r2SCAN+rVV10 run on YSi2 (P6/mmm) finished: average volume per atom = 19.0 Å³/atom; vs measured: volume = 17.53 Å³/atom (diffraction)
DFT (PBEsol) run on RhAsTe (Pca2₁, orthorhombic) finished: average volume per atom = 19.4 Å³/atom
r2SCAN0 run on FrScO₂ (I4̄2d, tetragonal) finished: average volume per atom = 21.3 Å³/atom
HSE06+D3 run on GaPSe₄ (P4̄2c, tetragonal), external pressure of 1.5 GPa finished: average volume per atom = 26.2 Å³/atom